DFT results

With HSE, we obtain for MgZn<sub>4</sub>Se<sub>4</sub>S (#5) a computed band gap of 2.69 eV. With PET-OMat-S (machine-learned potential), we obtain for Cd<sub>5</sub>HgSbSe<sub>5</sub> (#146) (close dopant pair) an interaction energy of the pair (negative for attraction) of -0.450 eV. With r²SCAN, we obtain for YPdAuIn (#216) a density of states within about 0.2 eV of the Fermi level of 0.492 states/eV per atom and a mean Fermi velocity of 7.177 10⁵ m/s. Calculations on V<sub>2</sub>MnBr<sub>6</sub> (#12) with r²SCAN+rVV10 (remark: not the ground state; doubtful) yield a mean electron effective mass of 1.60 electron masses. Calculations on a sheet of W<sub>2</sub>Mo<sub>3</sub>S<sub>2</sub>Se<sub>8</sub> (#8) (1L) with rVV10 yield an ionization potential of 5.45 eV. With r²SCAN, we obtain for a neutral hafnium-on-tantalum antisite in Hf<sub>5</sub>Ta<sub>2</sub>C<sub>7</sub> (#2) (28 atoms per supercell, pure elements as reference) a formation energy of -0.68 eV. With LDA, we obtain for neutral interstitial beryllium in BeZn<sub>6</sub>S<sub>4</sub>Te<sub>3</sub> (#8) (28 atoms/cell) a computed widest gap near the Fermi level of 0.779 eV and a computed gap between filled and empty levels of 0.779 eV. Calculations on PbGeN6Br2 (No. 6) with SevenNet-l3i5 (machine-learned potential) yield a volume of 19.5 Å³ per atom. With HSE06+D3, we obtain for WSSe (#58) a computed band gap of 1.57 eV. When WSSe (P3m1) is measured, the optical gap is 1.84 eV (film, 1 layer, photoluminescence band centre). With GGA-PBEsol, we obtain for LaNbO<sub>4</sub> (lanthanum niobate) (#36) a volume of 13.4 Å³ per atom. Experimentally, LaNbO4 (C2/c) has a volume of 13.85 Å³/atom (diffraction). Calculations on SnSbSe<sub>3</sub> (#148) with r²SCAN+D3(BJ) yield a density of 5.540 g/cm³, a mean distance to the nearest neighbour of 2.604 Å, a lattice constant a of 6.936 Å, a lattice constant c of 20.61 Å and a mean distance from Sb to its 6 nearest neighbours of 2.954 Å. Calculations on the (1 0 0) facet of Zn<sub>2</sub>GaPN<sub>4</sub> (#82) (4.5 Å thick film) with GGA-PBEsol yield a mean distance to the nearest neighbour of 1.750 Å, a distance between the film's outermost nuclei of 4.034 Å and a shortest distance between two atoms of 1.584 Å. Calculations on Ba<sub>3</sub>SrSn<sub>2</sub>O<sub>8</sub> (#38) with PBEsol+D3 yield a mean electron effective mass of 0.37 electron masses. With PET-MAD-S 1.6 (machine-learned potential), we obtain for the (0 0 1) facet of MgS<sub>2</sub> (#205) (15.2 Å thick film) a surface energy of 0.46 J/m². Calculations on Sc5Rh4Sn (P4/mmm) with GGA-PBEsol yield a volume of 17.4 Å³ per atom. Calculations on BaLaBi (#139) with vdW-DF yield a density of states within about 0.4 eV of the Fermi level of 1.074 states/eV per atom.